DFT results

[r2SCAN+D3(BJ)-ATM+SOC] ordered In2.5Ga0.5AsBi2 (#5): calculated band gap = 0.0 eV
[HSE06] TaNbWMo (I4/mmm), -0.5% biaxial strain in the (001) plane: calculated band gap = 0.0 eV
[r²SCAN] CaMgZnAl (#216), at 6 GPa: calculated band gap = 0.0 eV
[LDA] CdGa2O4 (#111), +2.4% biaxial strain in the (001) plane, other dimensions held: calculated band gap = 1.2 eV; vs measured: unstrained CdGa2O4 (Fd-3m): band gap = 3.5 eV (powder, diffuse reflectance)